DFT results

LaLuO₃ (P3m1, #156), -1.2% biaxial strain in the (0001) plane | PBE+D3(BJ) | volume: 14 Å³/atom
K₃TaNb₂O₉ (Cmmm, #65) | SevenNet-0 (machine-learned potential) | volume: 13 Å³/atom
Nb₂Mo₂S₃Se₅ (P3m1, #156) | GGA-PBEsol (remark: doubtful: it includes the strain energy of another functional's geometry) | energy of formation: -0.9 eV/atom
WVO₄ (Cmmm, #65), spins alternating (010) planes | HSE | net moment: 0.0 μB/atom
LaAlO₃ (R3̄, #148) | GGA-PBE | calculated smallest direct gap: 4.280 eV; vs experiment: LaAlO3 (R-3c): band gap = 5.6 eV (single crystal, optical measurement)
RuZr3Ni2Si3 (P3m1) | GGA-PBEsol (remark: doubtful: it includes the strain energy of another functional's geometry) | energy of formation: -0.5 eV/atom
Mn₆SnGe (P4/mmm, #123), +1.5% uniaxial strain along [100] | GGA-PBE (remark: not the ground state) | volume: 13 Å³/atom
galena (PbS) (Fm-3m) | revTPSS | Poisson's ratio (Hill average): 0.277 | longitudinal speed of sound in a polycrystal: 3.647 km/s | transverse speed of sound in a polycrystal: 2.025 km/s | elastic Debye temperature: 225.9 K; vs experiment: Poisson's ratio = 0.28 (300 K, ultrasonic pulse-echo), longitudinal speed of sound = 3460 m/s (NaCl type), transverse speed of sound = 1840 m/s (cubic, 298 K), Debye temperature = 227 K (200 K, calorimetric)
WSe₂, nanosheet | optB88-vdW (remark: without LO-TO splitting) | top optical phonon: 296 cm-1
Al2AsBi (R3m) | mBJ | calculated smallest direct gap: 0.186 eV
Rb4Br3Cl (Im-3m) | GW (G₀W₀@PBE) | calculated smallest direct gap: 6.804 eV
TiIn (Pm3̄m, #221) | r²SCAN | energy of formation: -0.1 eV/atom
Hf₄Al₂CN (P3̄m1, #164) | SCAN (remark: doubtful: it includes the strain energy of another functional's geometry) | energy of formation: -1.0 eV/atom
CdCuO₂ (P4̄m2, #115) | PET-OMat-S (machine-learned potential) | elastic constant C44: 18.26 GPa | Poisson's ratio (Hill average): 0.371 | longitudinal speed of sound in a polycrystal: 4.592 km/s | transverse speed of sound in a polycrystal: 2.078 km/s | elastic Debye temperature: 301.4 K
SiO2 (P213) | HSE06@PBE | calculated band gap: 7.5 eV; vs experiment: SiO2 (amorphous, fused silica): band gap = 9.0 eV (298 K)
GeSnO₄ (Cmmm, #65) | HSE03 | calculated band gap: 2.2 eV